Relaxed structures from a DFT study of Co on Al's site in LaAlO3 (R-3c)

They can include metastable forms and reference structures, such as a clean host or a free molecule. Learned potentials proposed many of the starting structures, and made any amorphous part.

A periodic cell (Al15CoLa16O48), relaxed in r2SCAN with forces of up to 0.10 eV/Å left:
80
Lattice="-5.3688 3.0997 8.7405 -5.3688 -3.0997 -8.7405 0 -6.1993 8.7405" pbc="T T T"
La -5.368 -3.096 -5.488
Al -2.685 -1.55 -4.37
O -5.21 -4.647 -3.282
O -6.79 -2.459 -3.279
O -4.102 -2.183 -3.273
Al -5.369 -3.099 -2.185
La -5.37 -6.212 -1.084
O -6.634 -4.022 -1.097
O -3.945 -3.734 -1.091
O -5.539 -1.552 -1.088
La -8.069 -1.54 -1.083
La -2.669 -1.543 -1.085
Al -2.686 -4.649 0.001
Al -5.37 0 0.001
Co -0.002 -0.001 0
O -5.197 -7.736 1.101
O -6.79 -5.559 1.094
O -4.108 -5.28 1.101
O -7.889 -3.094 1.092
La -5.372 -3.104 1.081
O -2.519 -3.098 1.091
O -9.473 -0.93 1.103
O -4.107 -0.917 1.095
O -6.789 -0.632 1.1
O -1.439 -0.625 1.108
Al -5.375 -6.178 2.201
Al -8.034 -1.556 2.201
Al -2.7 -1.566 2.199
O -6.635 -7.112 3.276
O -3.952 -6.834 3.28
La -8.063 -4.656 3.277
La -2.675 -4.654 3.277
O -5.54 -4.649 3.284
O -9.313 -2.466 3.277
O -3.949 -2.476 3.276
O -6.626 -2.185 3.28
O -1.265 -2.189 3.278
O -8.215 -0.006 3.283
La -5.369 0.013 3.276
O -2.846 -0.009 3.283
Al -5.369 -3.1 4.371
Al -0.001 -3.1 4.371
Al -2.685 1.55 4.371
O -7.892 -6.192 5.461
La -5.371 -6.212 5.465
O -2.524 -6.195 5.46
O -9.473 -4.009 5.465
O -4.114 -4.017 5.461
O -6.791 -3.723 5.466
O -1.425 -3.734 5.467
O -5.2 -1.551 5.456
La -8.064 -1.543 5.467
La -2.678 -1.548 5.469
O -6.786 0.635 5.462
O -4.103 0.911 5.467
Al -8.039 -4.634 6.543
Al -2.707 -4.644 6.541
Al -5.365 -0.023 6.541
O -9.3 -5.574 7.636
O -3.95 -5.569 7.643
O -6.633 -5.281 7.648
O -1.268 -5.269 7.639
O -6.63 -0.921 7.641
O -3.949 -0.639 7.648
O -5.542 1.535 7.64
O -8.218 -3.103 7.652
La -5.367 -3.095 7.657
O -2.851 -3.106 7.651
Al -2.686 -1.551 8.741
La -8.071 -4.66 9.83
La -2.671 -4.657 9.827
O -5.201 -4.647 9.83
O -6.794 -2.467 9.832
O -4.107 -2.177 9.839
La -5.371 0.013 9.825
Al -5.369 -3.101 10.928
O -6.637 -4.016 12.015
O -3.95 -3.742 12.021
O -5.529 -1.552 12.023
La -5.37 -3.102 14.229

A periodic cell (Al15CoLa16O48, atomic moments summing to 2 μB), relaxed in r2SCAN:
80
Lattice="-5.3688 3.0997 8.7405 -5.3688 -3.0997 -8.7405 0 -6.1993 8.7405" pbc="T T T"
La -5.359 -3.097 -5.48
Al -2.685 -1.55 -4.37
O -5.208 -4.643 -3.283
O -6.785 -2.453 -3.281
O -4.099 -2.182 -3.266
Al -5.369 -3.1 -2.186
La -5.375 -6.203 -1.093
O -6.639 -4.018 -1.103
O -3.949 -3.735 -1.089
O -5.536 -1.555 -1.086
La -8.053 -1.547 -1.079
La -2.685 -1.538 -1.089
Al -2.685 -4.65 0.001
Al -5.369 0 0.001
Co -0.001 -0.001 0.001
O -5.17 -7.75 1.098
O -6.785 -5.589 1.071
O -4.106 -5.28 1.105
O -7.853 -3.124 1.112
La -5.364 -3.104 1.088
O -2.514 -3.093 1.084
O -9.428 -0.987 1.135
O -4.102 -0.914 1.093
O -6.775 -0.635 1.107
O -1.449 -0.611 1.119
Al -5.375 -6.185 2.194
Al -8.025 -1.57 2.21
Al -2.699 -1.563 2.198
O -6.639 -7.123 3.26
O -3.958 -6.841 3.278
La -8.062 -4.658 3.28
O -5.552 -4.652 3.278
La -2.679 -4.654 3.274
O -9.292 -2.49 3.305
O -3.943 -2.483 3.274
O -6.613 -2.174 3.291
O -1.246 -2.179 3.259
O -8.209 -0.008 3.296
La -5.366 0.012 3.279
O -2.857 -0.013 3.294
Al -5.37 -3.1 4.371
Al -0.001 -3.1 4.371
Al -2.685 1.549 4.371
O -7.883 -6.187 5.448
O -2.53 -6.192 5.446
O -1.447 -3.71 5.437
La -5.373 -6.212 5.464
O -9.493 -4.021 5.483
O -4.126 -4.025 5.451
O -6.797 -3.716 5.469
La -8.062 -1.544 5.468
O -5.188 -1.548 5.464
La -2.679 -1.542 5.462
O -6.781 0.641 5.464
O -4.101 0.923 5.482
Al -8.041 -4.637 6.544
Al -2.714 -4.63 6.532
Al -5.364 -0.015 6.548
O -9.29 -5.589 7.624
O -3.964 -5.565 7.635
O -6.637 -5.287 7.65
O -1.311 -5.212 7.607
O -2.886 -3.076 7.63
O -6.633 -0.921 7.638
O -5.569 1.549 7.644
O -8.224 -3.107 7.659
La -5.375 -3.098 7.655
O -3.954 -0.611 7.671
Al -2.685 -1.55 8.741
La -8.053 -4.662 9.831
La -2.685 -4.653 9.82
O -5.203 -4.645 9.828
O -6.79 -2.465 9.831
O -4.101 -2.182 9.845
La -5.364 0.004 9.835
Al -5.37 -3.1 10.928
O -6.64 -4.018 12.009
O -3.955 -3.746 12.023
O -5.531 -1.557 12.025
La -5.38 -3.103 14.224

A periodic cell (Al15CoLa16O48, charge +2, atomic moments summing to 1.9 μB), relaxed in r2SCAN:
80
Lattice="-5.3688 3.0997 8.7405 -5.3688 -3.0997 -8.7405 0 -6.1993 8.7405" pbc="T T T"
La -5.369 -3.098 -5.437
Al -2.685 -1.55 -4.369
O -5.233 -4.648 -3.282
O -6.777 -2.438 -3.281
O -4.089 -2.204 -3.271
Al -5.37 -3.1 -2.187
La -5.368 -6.154 -1.102
O -6.655 -3.988 -1.099
O -3.966 -3.77 -1.091
La -8.022 -1.574 -1.098
O -5.5 -1.552 -1.088
La -2.729 -1.568 -1.105
Al -2.686 -4.65 0.001
Al -5.37 0 0.001
Co -0.001 0 0.001
O -5.183 -7.786 1.082
O -6.767 -5.553 1.083
O -4.096 -5.308 1.106
O -7.917 -3.088 1.095
La -5.371 -3.106 1.102
O -2.534 -3.075 1.075
O -9.521 -0.921 1.058
O -4.086 -0.891 1.098
O -6.797 -0.655 1.09
O -1.392 -0.589 1.09
Al -5.377 -6.159 2.214
Al -8.015 -1.565 2.215
Al -2.716 -1.577 2.213
O -6.643 -7.101 3.261
O -3.969 -6.852 3.28
La -2.685 -4.651 3.282
La -8.055 -4.647 3.282
O -5.53 -4.645 3.287
O -3.96 -2.468 3.275
O -9.327 -2.44 3.265
O -6.631 -2.194 3.284
O -1.274 -2.202 3.266
O -8.209 -0.004 3.264
La -5.362 0.002 3.284
O -2.821 -0.009 3.275
Al -5.369 -3.1 4.371
Al -0.001 -3.1 4.371
Al -2.685 1.55 4.371
O -7.918 -6.19 5.468
La -5.378 -6.202 5.458
O -2.53 -6.195 5.478
O -9.465 -3.998 5.477
O -4.108 -4.005 5.458
O -1.412 -3.76 5.477
O -6.779 -3.732 5.467
O -5.209 -1.555 5.456
La -2.685 -1.553 5.46
La -8.055 -1.549 5.461
O -6.77 0.652 5.463
O -4.097 0.902 5.481
Al -8.023 -4.623 6.529
Al -2.724 -4.635 6.528
Al -5.362 -0.041 6.528
O -6.653 -5.309 7.644
La -5.367 -3.096 7.64
O -2.821 -3.111 7.647
O -6.643 -0.893 7.637
O -9.347 -5.61 7.653
O -3.942 -5.545 7.652
O -1.218 -5.279 7.685
O -8.205 -3.124 7.667
O -3.972 -0.647 7.66
O -5.557 1.586 7.661
Al -2.685 -1.55 8.742
La -8.01 -4.631 9.847
O -5.24 -4.648 9.83
La -2.719 -4.626 9.841
O -6.772 -2.429 9.833
O -4.084 -2.212 9.841
La -5.374 -0.047 9.844
Al -5.37 -3.1 10.929
O -6.651 -3.995 12.014
O -3.962 -3.762 12.023
O -5.506 -1.552 12.025
La -5.37 -3.103 14.179

A periodic cell (Al15CoLa16O48, charge +2, atomic moments summing to 3.8 μB), relaxed in r2SCAN:
80
Lattice="-5.3688 3.0997 8.7405 -5.3688 -3.0997 -8.7405 0 -6.1993 8.7405" pbc="T T T"
La -5.38 -3.087 -5.425
Al -2.685 -1.55 -4.369
O -5.234 -4.644 -3.288
O -6.773 -2.432 -3.279
O -4.086 -2.205 -3.265
Al -5.367 -3.101 -2.185
La -5.364 -6.143 -1.089
O -6.659 -3.988 -1.105
O -3.973 -3.779 -1.09
La -8.017 -1.588 -1.113
O -5.501 -1.557 -1.083
La -2.72 -1.577 -1.11
Al -2.685 -4.65 0.001
Al -5.37 0 0.001
Co -0.001 0 0.001
O -2.507 -3.053 1.05
O -5.158 -7.679 1.112
O -6.77 -5.52 1.092
O -4.077 -5.249 1.14
O -7.934 -3.07 1.079
La -5.373 -3.098 1.105
O -9.524 -0.892 1.05
O -4.093 -0.889 1.101
O -6.806 -0.647 1.089
O -1.399 -0.585 1.106
Al -5.366 -6.157 2.216
Al -8.017 -1.561 2.214
Al -2.715 -1.573 2.209
O -9.337 -2.438 3.249
O -8.24 0.006 3.24
O -6.651 -7.101 3.265
O -3.961 -6.817 3.325
La -8.055 -4.643 3.283
O -5.55 -4.645 3.301
La -2.682 -4.647 3.284
O -3.962 -2.481 3.257
O -6.64 -2.191 3.287
O -1.28 -2.208 3.271
La -5.361 0.002 3.283
O -2.821 -0.015 3.281
Al -5.37 -3.1 4.371
Al -0.001 -3.1 4.371
Al -2.685 1.55 4.371
O -5.189 -1.555 5.441
O -6.778 0.617 5.418
O -7.918 -6.185 5.461
La -5.377 -6.2 5.46
O -2.499 -6.206 5.502
O -9.459 -3.993 5.471
O -4.099 -4.009 5.455
O -1.402 -3.762 5.493
O -6.777 -3.719 5.485
La -8.058 -1.552 5.458
La -2.685 -1.557 5.46
O -4.087 0.901 5.477
Al -8.024 -4.627 6.533
Al -2.722 -4.639 6.528
Al -5.373 -0.043 6.526
O -9.34 -5.615 7.636
O -6.646 -5.311 7.641
La -5.366 -3.104 7.637
O -6.662 -0.951 7.602
O -5.581 1.479 7.63
O -3.933 -5.553 7.653
O -1.215 -5.308 7.692
O -8.232 -3.147 7.693
O -2.805 -3.13 7.663
O -3.969 -0.68 7.65
Al -2.685 -1.55 8.741
O -5.238 -4.643 9.825
O -6.766 -2.421 9.833
O -4.08 -2.212 9.847
La -5.375 -0.058 9.83
La -8.019 -4.622 9.852
La -2.723 -4.612 9.855
Al -5.372 -3.099 10.928
O -6.654 -3.995 12.007
O -3.966 -3.767 12.021
O -5.506 -1.556 12.03
La -5.36 -3.114 14.168

A periodic cell (Al15CoLa16O48, charge +4), relaxed in r2SCAN with forces of up to 0.16 eV/Å left:
80
Lattice="-5.3688 3.0997 8.7405 -5.3688 -3.0997 -8.7405 0 -6.1993 8.7405" pbc="T T T"
La -5.343 -3.111 -5.39
Al -2.672 -1.545 -4.345
O -5.256 -4.663 -3.261
O -6.747 -2.414 -3.273
O -4.059 -2.246 -3.27
Al -5.343 -3.118 -2.187
La -5.406 -6.128 -1.094
O -6.654 -3.953 -1.091
O -3.948 -3.8 -1.105
La -7.9 -1.667 -1.109
O -5.42 -1.558 -1.089
La -2.794 -1.536 -1.108
Al -2.683 -4.641 0.005
O -5.16 -7.724 1.082
O -6.767 -5.527 1.074
O -4.077 -5.304 1.123
O -7.98 -3.088 1.094
La -5.376 -3.107 1.112
O -2.565 -3.062 1.078
O -4.109 -0.854 1.113
O -6.813 -0.681 1.076
O -1.458 -0.651 1.107
O -9.585 -0.871 1.257
Al -5.369 -6.142 2.213
Al -8.038 -1.56 2.222
Al -2.725 -1.586 2.221
O -6.64 -7.103 3.229
La -8.04 -4.643 3.242
O -6.621 -2.228 3.248
La -5.363 -0.012 3.249
O -3.974 -6.874 3.299
O -5.506 -4.654 3.289
La -2.695 -4.64 3.283
O -3.965 -2.448 3.267
O -1.272 -2.231 3.282
O -8.114 -0.009 3.331
O -2.781 -0.014 3.267
O -9.288 -2.449 3.357
Al -8.047 -7.747 4.363
Al -10.723 -3.11 4.399
Al -5.355 -3.105 4.35
O -7.919 -6.177 5.435
La -5.343 -6.203 5.44
O -4.074 -3.983 5.432
O -5.238 -1.576 5.423
La -2.661 -1.579 5.439
O -4.071 0.858 5.447
O -2.567 -6.205 5.511
O -9.47 -4.042 5.549
O -1.381 -3.807 5.485
O -6.733 -3.722 5.453
La -8.046 -1.525 5.456
O -6.714 0.739 5.535
Al -7.934 -4.583 6.435
Al -5.325 -0.114 6.444
Al -2.721 -4.628 6.551
O -9.673 -6.14 7.556
O -4.043 -5.474 7.64
La -5.36 -3.093 7.639
O -2.843 -3.049 7.606
O -4 -0.618 7.649
O -5.175 1.952 7.59
O -6.788 -5.387 7.653
O -8.225 -3.202 7.691
O -6.614 -0.774 7.659
O -1.362 -5.223 7.814
Al -5.404 -6.193 8.739
Al -2.702 -1.536 8.732
Co -0.135 -6.12 8.96
O -5.311 -4.64 9.815
La -2.768 -4.603 9.836
O -6.759 -2.397 9.815
O -4.083 -2.241 9.814
La -7.977 -4.622 9.903
La -5.352 -0.049 9.904
Al -5.373 -3.09 10.898
O -6.673 -3.954 12.002
O -3.98 -3.78 12.002
O -5.464 -1.539 12.001
La -5.415 -3.087 14.022

A periodic cell (Al15CoLa16O48, charge +4, atomic moments summing to 3.7 μB), relaxed in r2SCAN with forces of up to 0.12 eV/Å left:
80
Lattice="-5.3688 3.0997 8.7405 -5.3688 -3.0997 -8.7405 0 -6.1993 8.7405" pbc="T T T"
La -5.356 -3.094 -5.45
Al -2.685 -1.55 -4.369
O -5.264 -4.652 -3.277
O -6.77 -2.42 -3.274
O -4.081 -2.231 -3.28
Al -5.367 -3.098 -2.185
La -5.377 -6.158 -1.098
O -6.656 -3.964 -1.084
O -3.969 -3.784 -1.093
La -8.036 -1.57 -1.08
La -2.716 -1.553 -1.116
O -5.469 -1.549 -1.09
Al -2.685 -4.65 0.001
Al -5.37 0 0.001
Co -0.001 0 0.001
O -5.217 -7.797 1.088
O -6.761 -5.541 1.083
O -4.092 -5.334 1.095
O -7.942 -3.099 1.107
La -5.386 -3.1 1.111
O -2.566 -3.079 1.084
O -9.509 -0.912 1.069
O -4.074 -0.869 1.102
O -6.786 -0.68 1.083
O -1.387 -0.61 1.074
Al -5.379 -6.163 2.214
Al -8.016 -1.562 2.213
Al -2.714 -1.57 2.215
O -6.65 -7.082 3.265
O -3.98 -6.87 3.276
La -2.694 -4.654 3.303
La -8.051 -4.641 3.273
O -5.504 -4.637 3.276
O -9.329 -2.416 3.28
O -3.964 -2.442 3.286
O -6.636 -2.206 3.285
O -1.278 -2.221 3.257
O -8.178 0.004 3.256
La -5.367 0.006 3.288
O -2.79 -0.008 3.274
Al -5.369 -3.1 4.371
Al -0.001 -3.1 4.371
Al -2.685 1.55 4.371
La -8.049 -1.546 5.445
O -7.949 -6.192 5.469
La -5.37 -6.207 5.452
O -2.561 -6.204 5.486
O -9.46 -3.979 5.484
O -4.105 -3.993 5.46
O -6.775 -3.758 5.456
O -1.41 -3.784 5.463
O -5.235 -1.563 5.467
La -2.685 -1.56 5.465
O -6.759 0.668 5.464
O -4.089 0.882 5.478
Al -8.025 -4.63 6.527
Al -2.723 -4.638 6.529
Al -5.36 -0.037 6.528
O -6.663 -5.331 7.638
La -5.355 -3.098 7.636
O -2.796 -3.102 7.635
O -6.647 -0.866 7.647
O -9.353 -5.588 7.669
O -3.953 -5.519 7.659
O -1.231 -5.288 7.674
O -8.173 -3.121 7.658
O -3.976 -0.659 7.657
O -5.522 1.598 7.655
Al -2.685 -1.55 8.742
O -5.271 -4.65 9.833
La -2.706 -4.628 9.824
O -6.772 -2.415 9.838
O -4.083 -2.235 9.827
La -5.359 -0.043 9.839
La -8.022 -4.647 9.854
Al -5.372 -3.102 10.928
O -6.659 -3.969 12.022
O -3.97 -3.779 12.018
O -5.476 -1.548 12.019
La -5.384 -3.105 14.195

A periodic cell (Al15CoLa16O48, charge -2, atomic moments summing to 2 μB), relaxed in r2SCAN with forces of up to 0.20 eV/Å left:
80
Lattice="-5.3688 3.0997 8.7405 -5.3688 -3.0997 -8.7405 0 -6.1993 8.7405" pbc="T T T"
La -5.368 -3.095 -5.576
Al -2.685 -1.55 -4.369
O -5.205 -4.656 -3.263
O -6.775 -2.461 -3.293
O -4.089 -2.192 -3.258
Al -5.368 -3.099 -2.183
La -5.382 -6.267 -1.057
O -6.633 -4.026 -1.101
O -3.945 -3.71 -1.073
La -8.112 -1.51 -1.055
O -5.567 -1.546 -1.097
La -2.619 -1.513 -1.058
Al -2.685 -4.65 0.001
Al -5.37 0 0.001
Co -0.001 0 0.001
O -6.796 -5.585 1.064
O -4.095 -5.221 1.138
O -7.827 -3.139 1.134
La -5.373 -3.105 1.065
O -2.487 -3.107 1.086
O -4.149 -0.95 1.104
O -6.782 -0.619 1.098
O -5.134 -7.621 1.187
O -9.38 -1.043 1.155
O -1.556 -0.645 1.191
Al -5.373 -6.153 2.219
Al -8.014 -1.571 2.219
Al -2.722 -1.575 2.217
O -6.655 -7.129 3.259
La -8.092 -4.673 3.267
La -2.645 -4.667 3.271
O -5.606 -4.635 3.277
O -9.284 -2.487 3.32
O -3.941 -2.518 3.269
O -1.253 -2.179 3.288
O -6.606 -2.133 3.305
O -8.244 0.022 3.263
La -5.377 0.047 3.269
O -2.903 -0.024 3.326
O -3.958 -6.773 3.351
Al -5.37 -3.1 4.371
Al -0.001 -3.1 4.371
Al -2.685 1.55 4.371
O -7.836 -6.176 5.416
O -4.134 -4.067 5.437
O -1.455 -3.714 5.422
O -6.781 0.573 5.391
La -5.362 -6.246 5.473
O -2.494 -6.221 5.478
O -9.486 -4.021 5.454
O -6.799 -3.681 5.473
O -5.134 -1.565 5.464
La -8.095 -1.532 5.471
La -2.647 -1.527 5.475
O -4.083 0.928 5.483
Al -8.017 -4.624 6.525
Al -2.726 -4.629 6.523
Al -5.367 -0.048 6.523
O -9.184 -5.554 7.551
O -3.957 -5.581 7.645
O -6.59 -5.25 7.639
O -1.359 -5.156 7.587
O -2.913 -3.061 7.608
O -6.644 -0.979 7.605
O -5.606 1.421 7.555
O -8.251 -3.092 7.656
La -5.365 -3.096 7.677
O -3.943 -0.615 7.679
Al -2.685 -1.55 8.741
La -8.12 -4.685 9.8
O -5.173 -4.654 9.839
La -2.629 -4.69 9.796
O -6.794 -2.49 9.815
O -4.106 -2.173 9.843
La -5.356 0.067 9.8
Al -5.371 -3.101 10.926
O -6.65 -4.007 12.001
O -3.964 -3.738 12.035
O -5.534 -1.544 12.006
La -5.37 -3.107 14.319

A periodic cell (Al15CoLa16O48, charge -1, atomic moments summing to 1 μB), relaxed in r2SCAN with forces of up to 0.20 eV/Å left:
80
Lattice="-5.3688 3.0997 8.7405 -5.3688 -3.0997 -8.7405 0 -6.1993 8.7405" pbc="T T T"
La -5.383 -3.089 -5.529
O -5.215 -4.649 -3.285
O -6.789 -2.463 -3.281
O -4.097 -2.185 -3.261
Al -5.37 -3.102 -2.187
La -5.383 -6.252 -1.057
O -6.634 -4.039 -1.106
O -3.951 -3.736 -1.089
O -5.559 -1.561 -1.081
La -8.096 -1.537 -1.082
La -2.633 -1.538 -1.088
Al -2.687 -4.654 -0.001
Al -5.372 -0.004 -0.001
Co -0.001 -0.002 0
O -6.798 -5.541 1.097
O -4.095 -5.206 1.144
O -7.878 -3.095 1.085
La -5.376 -3.095 1.08
O -2.478 -3.082 1.055
O -9.442 -0.957 1.106
O -4.109 -0.927 1.086
O -6.782 -0.628 1.109
O -1.457 -0.622 1.142
O -5.15 -7.604 1.171
Al -5.37 -6.141 2.228
Al -8.04 -1.556 2.199
Al -2.697 -1.569 2.191
O -3.949 -2.504 3.247
O -6.648 -7.111 3.281
O -3.951 -6.782 3.343
La -8.085 -4.661 3.276
La -2.657 -4.654 3.271
O -5.584 -4.636 3.306
O -9.312 -2.475 3.281
O -6.632 -2.166 3.292
O -1.268 -2.2 3.279
O -8.256 0.01 3.261
La -5.367 0.019 3.265
O -2.858 -0.021 3.291
Al -5.37 -3.101 4.371
Al -8.055 1.545 4.369
Al -2.687 1.545 4.369
O -7.886 -6.188 5.446
O -4.109 -4.042 5.448
O -5.157 -1.567 5.438
O -6.789 0.574 5.395
La -5.379 -6.231 5.474
O -2.489 -6.217 5.475
O -9.475 -4.005 5.464
O -6.792 -3.703 5.491
O -1.432 -3.727 5.461
La -8.082 -1.55 5.464
La -2.666 -1.543 5.456
O -4.095 0.903 5.457
Al -2.702 -4.653 6.541
Al -8.044 -4.64 6.545
Al -5.373 -0.062 6.515
O -9.283 -5.582 7.599
O -3.96 -5.581 7.631
O -1.3 -5.246 7.637
O -6.647 -1.005 7.594
O -3.942 -0.668 7.638
O -5.589 1.4 7.573
O -6.632 -5.279 7.652
O -8.263 -3.126 7.683
La -5.365 -3.113 7.661
O -2.86 -3.111 7.651
Al -2.687 -1.554 8.74
La -8.1 -4.672 9.825
La -2.646 -4.67 9.823
O -5.18 -4.648 9.821
O -6.792 -2.475 9.826
O -4.108 -2.174 9.841
La -5.356 0.038 9.798
Al -5.372 -3.105 10.925
O -6.644 -4.023 12
O -3.956 -3.749 12.021
O -5.532 -1.562 12.027
Al -5.371 -0.005 13.109
La -5.363 -3.116 14.272

A periodic cell (Al15CoLa16O48, charge -1, atomic moments summing to 3 μB), relaxed in r2SCAN with forces of up to 0.14 eV/Å left:
80
Lattice="-5.3688 3.0997 8.7405 -5.3688 -3.0997 -8.7405 0 -6.1993 8.7405" pbc="T T T"
La -5.378 -3.094 -5.525
Al -2.685 -1.55 -4.37
O -5.212 -4.633 -3.297
O -6.777 -2.443 -3.277
O -4.088 -2.179 -3.25
Al -5.365 -3.1 -2.186
La -5.38 -6.236 -1.072
O -6.638 -4.034 -1.115
O -3.953 -3.745 -1.091
O -5.543 -1.565 -1.073
La -8.061 -1.545 -1.081
La -2.654 -1.533 -1.076
Al -2.686 -4.649 0.001
Al -5.37 0 0.001
Co -0.001 0 0.001
O -5.136 -7.634 1.127
O -6.787 -5.556 1.082
O -4.092 -5.214 1.147
O -7.849 -3.112 1.097
La -5.368 -3.097 1.081
O -2.492 -3.075 1.054
O -9.411 -0.994 1.147
O -4.134 -0.92 1.109
O -6.783 -0.616 1.107
O -1.519 -0.604 1.181
Al -5.368 -6.166 2.209
Al -8.027 -1.567 2.209
Al -2.712 -1.563 2.207
O -6.652 -7.145 3.242
O -3.961 -6.808 3.326
La -8.079 -4.664 3.278
O -5.585 -4.659 3.308
La -2.658 -4.662 3.274
O -9.295 -2.497 3.298
O -3.946 -2.524 3.251
O -6.615 -2.171 3.286
O -1.257 -2.2 3.268
O -8.236 -0.003 3.288
La -5.372 0.026 3.274
O -2.892 -0.04 3.347
Al -5.369 -3.1 4.372
Al -0.001 -3.101 4.371
Al -2.685 1.549 4.371
O -7.85 -6.161 5.396
O -1.446 -3.7 5.445
O -5.155 -1.54 5.434
O -6.778 0.61 5.416
La -5.371 -6.228 5.469
O -2.506 -6.196 5.453
O -9.483 -3.999 5.475
O -4.124 -4.033 5.455
O -6.794 -3.676 5.489
La -8.08 -1.538 5.466
La -2.667 -1.535 5.466
O -4.088 0.948 5.5
Al -8.027 -4.636 6.535
Al -2.712 -4.633 6.534
Al -5.371 -0.034 6.533
O -9.219 -5.595 7.562
O -3.955 -5.586 7.636
O -6.605 -5.28 7.633
O -1.329 -5.204 7.597
O -2.888 -3.089 7.648
O -6.646 -0.988 7.596
O -5.601 1.434 7.615
O -8.246 -3.124 7.688
La -5.369 -3.104 7.657
O -3.952 -0.643 7.662
Al -2.685 -1.55 8.742
La -8.079 -4.666 9.818
La -2.676 -4.657 9.826
O -5.193 -4.634 9.815
O -6.785 -2.454 9.831
La -5.357 0.035 9.815
O -4.101 -2.168 9.856
Al -5.375 -3.1 10.929
O -6.651 -4.02 11.994
O -3.964 -3.758 12.021
O -5.53 -1.568 12.039
La -5.365 -3.101 14.27

A periodic cell (Al15CoLa16O48, charge +1, atomic moments summing to 1 μB), relaxed in r2SCAN with forces of up to 0.11 eV/Å left:
80
Lattice="-5.3688 3.0997 8.7405 -5.3688 -3.0997 -8.7405 0 -6.1993 8.7405" pbc="T T T"
La -5.372 -3.099 -5.463
Al -2.686 -1.554 -4.371
O -5.224 -4.65 -3.285
O -6.783 -2.447 -3.28
O -4.092 -2.199 -3.27
Al -5.371 -3.103 -2.188
La -5.365 -6.181 -1.095
O -6.649 -4.009 -1.103
O -3.959 -3.759 -1.092
La -8.042 -1.567 -1.094
O -5.518 -1.557 -1.088
La -2.706 -1.557 -1.096
Al -2.687 -4.654 -0.001
Al -5.371 -0.003 0
O -5.183 -7.771 1.083
O -6.776 -5.559 1.087
O -4.101 -5.295 1.106
O -7.903 -3.093 1.09
La -5.371 -3.104 1.091
O -2.528 -3.088 1.079
O -9.507 -0.923 1.077
O -4.092 -0.903 1.094
O -6.794 -0.647 1.095
O -1.411 -0.599 1.098
Al -5.375 -6.173 2.205
Al -8.025 -1.564 2.205
Al -2.709 -1.575 2.203
O -6.642 -7.11 3.261
O -3.965 -6.85 3.278
La -8.062 -4.65 3.278
O -5.538 -4.653 3.287
La -2.681 -4.658 3.28
O -9.325 -2.455 3.264
O -3.958 -2.477 3.27
O -6.632 -2.196 3.282
O -1.272 -2.2 3.269
O -8.214 -0.01 3.27
La -5.365 0.002 3.278
O -2.834 -0.016 3.28
Al -5.37 -3.104 4.369
Al -0.002 -3.104 4.37
Al -2.686 1.546 4.369
O -7.904 -6.19 5.457
La -5.372 -6.212 5.463
O -2.529 -6.197 5.467
O -9.47 -4.007 5.471
O -4.11 -4.011 5.457
O -6.783 -3.731 5.469
O -1.418 -3.75 5.476
La -8.064 -1.551 5.46
O -5.204 -1.556 5.45
La -2.683 -1.556 5.461
O -6.777 0.642 5.46
O -4.099 0.904 5.477
Al -8.033 -4.632 6.536
Al -2.716 -4.644 6.534
Al -5.365 -0.036 6.534
O -9.331 -5.61 7.64
O -3.949 -5.56 7.645
O -6.649 -5.303 7.645
La -5.37 -3.101 7.647
O -6.642 -0.911 7.632
O -1.235 -5.285 7.662
O -8.215 -3.121 7.662
O -2.835 -3.116 7.652
O -3.965 -0.649 7.653
O -5.561 1.558 7.653
Al -2.687 -1.554 8.741
Co -5.371 3.095 8.739
La -8.039 -4.648 9.836
O -5.224 -4.65 9.827
La -2.703 -4.642 9.834
O -6.783 -2.449 9.831
O -4.093 -2.2 9.842
La -5.376 -0.028 9.837
Al -5.371 -3.104 10.927
O -6.649 -4.011 12.009
O -3.959 -3.76 12.02
O -5.521 -1.557 12.024
La -5.37 -3.105 14.201

A periodic cell (Al15CoLa16O48, charge +1, atomic moments summing to 2.9 μB), relaxed in r2SCAN with forces of up to 0.11 eV/Å left:
80
Lattice="-5.3688 3.0997 8.7405 -5.3688 -3.0997 -8.7405 0 -6.1993 8.7405" pbc="T T T"
La -5.356 -3.1 -5.451
Al -2.685 -1.55 -4.369
O -5.22 -4.643 -3.285
O -6.779 -2.443 -3.28
O -4.093 -2.19 -3.266
Al -5.37 -3.099 -2.186
La -5.378 -6.175 -1.104
O -6.649 -4 -1.103
O -3.958 -3.752 -1.091
La -8.03 -1.567 -1.082
O -5.515 -1.554 -1.085
La -2.719 -1.549 -1.103
Al -2.686 -4.65 0.001
Al -5.37 0 0.001
Co -0.001 0 0.001
O -5.179 -7.785 1.083
O -6.773 -5.584 1.067
O -4.102 -5.297 1.105
O -7.867 -3.122 1.113
La -5.363 -3.105 1.096
O -2.521 -3.079 1.077
O -9.438 -0.979 1.129
O -4.083 -0.897 1.09
O -6.77 -0.649 1.106
O -1.414 -0.598 1.102
Al -5.377 -6.171 2.201
Al -8.022 -1.572 2.214
Al -2.704 -1.568 2.206
O -6.639 -7.115 3.254
O -3.967 -6.86 3.265
La -8.056 -4.658 3.281
La -2.684 -4.655 3.275
O -5.541 -4.649 3.28
O -9.296 -2.481 3.305
O -3.947 -2.474 3.275
O -6.615 -2.185 3.289
O -1.248 -2.183 3.25
O -8.194 -0.012 3.299
La -5.36 0.006 3.284
O -2.838 -0.011 3.284
Al -5.37 -3.1 4.371
Al -0.001 -3.1 4.371
Al -2.685 1.55 4.371
O -2.545 -6.188 5.443
O -1.443 -3.719 5.438
O -7.901 -6.189 5.458
La -5.377 -6.205 5.459
O -9.491 -4.018 5.492
O -4.124 -4.015 5.453
O -6.793 -3.726 5.468
O -5.199 -1.55 5.462
La -8.057 -1.545 5.468
La -2.683 -1.542 5.461
O -6.773 0.66 5.477
O -4.1 0.915 5.488
Al -8.035 -4.632 6.537
Al -2.718 -4.628 6.529
Al -5.363 -0.029 6.541
O -9.325 -5.602 7.64
O -3.969 -5.551 7.636
O -1.301 -5.22 7.614
La -5.376 -3.096 7.646
O -2.872 -3.078 7.629
O -6.638 -0.903 7.638
O -6.657 -5.304 7.652
O -8.218 -3.121 7.666
O -3.966 -0.616 7.675
O -5.561 1.585 7.659
Al -2.685 -1.55 8.742
La -8.02 -4.651 9.846
O -5.225 -4.646 9.827
La -2.71 -4.633 9.825
O -6.781 -2.448 9.833
O -4.09 -2.2 9.846
La -5.361 -0.025 9.847
Al -5.369 -3.101 10.928
O -6.646 -4.01 12.008
O -3.96 -3.756 12.023
O -5.52 -1.557 12.027
La -5.383 -3.1 14.192
